| Crystal | Symmetry | Functional | Volume [Å³ per atom] | experimental value |
|---|---|---|---|---|
| TiTa3Al8 | P4/mmm | r²SCAN | 15.9 | - |
| K3Hg | Cmcm | r2SCAN+rVV10 | 51.2 | - |
| CsAlSe2 | C2/c | r²SCAN | 32.2 | - |
| Ag7RhP8N16 | P2 | r2SCANh | 10.9 | - |
| YNb3O6 | P6_322 | r²SCAN | 12.8 | - |
| Ca2MnIn2As2Te2 | P63/mmc | r2SCAN+rVV10 | 27.2 | - |
| ScGaO3 | P6_3cm | r²SCAN | 10.9 | - |
| 1T-titanium(IV) sulfide | - | r2SCAN+rVV10 | 19.3 | volume 18.96 Å³/atom (diffraction) |
| ZrTe2O8 | P2/c | r²SCAN | 12.9 | - |
| Ag4ScSn3Te8 | R-3m | r²SCAN | 27.6 | - |
| NaHg2AlO4 | P4_2/mcm | r²SCAN | 18.2 | - |
| PtGeS | P2_13 | r2SCAN+rVV10 | 16.9 | - |
| Cu2TiO3 | C2/m | r2SCAN+U | 14.2 | - |
| LiMg2CdAlS5 | Cc | r2SCAN+rVV10 | 21.8 | - |
| Ti3TaNi12 | P-6m2 | r²SCAN | 11.6 | - |
| MnRhTe4 | P2_1/c | r²SCAN | 24.5 | - |
| Cu2WO4 | C2/c | r²SCAN | 12.6 | Cu2WO4 (P1): volume 12.58 Å³/atom (diffraction) |
| RhAu2Hg2Cd3 | C2/m | GGA-PBEsol | 19.9 | - |
| RuPdZnTe | P-4m2 | r²SCAN | 19.8 | - |
| ordered In0.25Ga0.75N | Pmn2_1 | r²SCAN | 12.4 | - |
| TiVO4 | C2/m | r2SCAN+U+rVV10 | 11.7 | - |
| ScTi5NbN7 | R-3m | GGA-PBEsol | 9.7 | - |
| vanadium(V) oxide | P-4m2 | r²SCAN | 12.6 | V2O5 (Pmmn): volume 12.65 Å³/atom (diffraction) |
| BaSr2IF5 | P4/nmm | r²SCAN | 21.1 | - |
| MgZn2BeTe4 | Pc | r²SCAN | 28.2 | - |
| PdPtAg | P-3m1 | r²SCAN | 15.7 | - |
| LiIn14RuO24 | P-1 | r²SCAN | 12.9 | - |
| Ni8Cu3ZnGa2Ge5 | Amm2 | r²SCAN | 13.1 | - |
| Ba2AuI3 | P2_1/m | r2SCAN+rVV10 | 38.6 | - |
| Ca2FeIr5B2 | P4/mbm | r²SCAN | 13.9 | - |
| PrCo2B2 | I4/mmm | r²SCAN | 12.9 | - |
| Fe3Ni4Sb4 | P-43m | r²SCAN | 17.7 | - |